Simulation summary

| Formula | Space group | Case | experimental value | Theory | Remark | Volume [Å^3/atom] |
|---|---|---|---|---|---|---|
| BaF2 | P4/nmm | -1.5% uniaxial strain along [110] | unstrained BaF2 (Fm-3m): volume = 19.86 Å³/atom (diffraction) | r2SCAN+D3(BJ)-ATM+SOC | - | 18 |
| Zr4CrN5 | R-3m | - | - | MACE-MPA-0 (machine-learned potential) | - | 11 |
| Mo2S3 | P21/m | +2.25% biaxial strain in the (001) plane | unstrained Mo2S3 (P21/m): volume = 16.48 Å³/atom (diffraction) | PBEsol | - | 16 |
| Sc3InO6 | R3 | - | - | r²SCAN | - | 12 |
| Pb4CdS2Te3 | Cm | at 1 GPa | - | r²SCAN | - | 30 |
| Ni2AgSn4 | R-3m | - | - | PET-OMat-S (machine-learned potential) | - | 21 |
| C5H13Cl3N2Zn | P21 | at 4 GPa | C5H13Cl3N2Zn (P21) at ambient pressure: volume = 11.21 Å³/atom (293 K, diffraction) | PET-MAD-S 1.6+D3(BJ) (machine-learned potential) | - | 9 |
| ordered MgSe0.5S0.5 | Pmc21 | - | - | AM05 | - | 25 |
| Pb2UP2O10 | C2/m | - | Pb2UP2O10 (P-1): volume = 15.32 Å³/atom (diffraction) | PBEsol | - | 16 |
| Ga3Se2S | P3m1 | - | - | HSE06+D3(BJ) | - | 23 |
| Cd2LaInSi | I4mm | - | - | r²SCAN | doubtful | 24 |
| Cs2SiF6 | Fm-3m | +1% biaxial strain in the (111) plane | unstrained Cs2SiF6 (Fm-3m): volume = 19.52 Å³/atom (diffraction) | BLYP | - | 21 |
| Ba2WTiO6 | Fm-3m | - | - | HISS | - | 13 |
| YAl5B2N8 | P3m1 | - | - | PET-OMat-S (machine-learned potential) | - | 10 |
| NbMoWReSe8 | Pmm2 | -0.75% biaxial strain in the (010) plane | - | HSE06+D3(BJ) | - | 18 |
| Ca3Mg | Cmcm | +1.5% uniaxial strain along [001] | - | MEAM (force field) | - | 37 |
| PbMn2S6 | P-31m | - | - | PBEsol | not the ground state | 19 |
| Mg4AuCu2Ga | R-3m | - | - | r²SCAN | - | 16 |
| YCr2AlO6 | R3 | R3 order with 50% unlike pairs | - | PET-OMat-S+D3(BJ) (machine-learned potential) | not the ground state | 11 |
| AgGaTe2 | I-42d | +1.5% biaxial strain in the (001) plane | unstrained AgGaTe2 (I-42d): volume = 29.51 Å³/atom (diffraction) | HSE06 | - | 31 |
| MoO3 | Cmcm | +2% uniaxial strain along [100] | unstrained MoO3 (Pnma): volume = 12.68 Å³/atom (293 K, diffraction) | r2SCAN+rVV10 | - | 12 |
| V11Mo | Immm | - | - | SOGGA11 | - | 14 |
| GaAl2As3 | P3m1 | - | - | PET-OMat-S (machine-learned potential) | - | 24 |
| rutile VO2 | P42/mnm | +3% uniaxial strain along [110] | unstrained VO2 (P42/mnm): volume = 9.77 Å³/atom (diffraction) | r²SCAN | - | 10 |
| Sc2In2Al3N7 | Cm | -1.6% uniaxial strain along [010] | - | CHGNet 0.3.0+D3(BJ) (machine-learned potential) | - | 10 |
| NaAcFeH6 | P3m1 | - | - | HSE06 | - | 10 |
| InNbP2O8 | C2/m | at 6 GPa | - | PBEsol | - | 13 |
| Hf3VFe4 | P4/mmm | - | - | SevenNet-l3i5 (machine-learned potential) | - | 15 |
| Mn5Si2Al | I4/mmm | - | - | HSE06 | doubtful: it relaxed to a cell whose proportions differ from the given one's by over 8% | 15 |
| La3TiSb5 | P63/mcm | -2% uniaxial strain along [11-20] | - | PBEsol | - | 26 |
| V2Au | I4/mmm | - | - | r²SCAN | - | 15 |
| Li2MgSnS4 | Pc | - | - | PBEsol | - | 22 |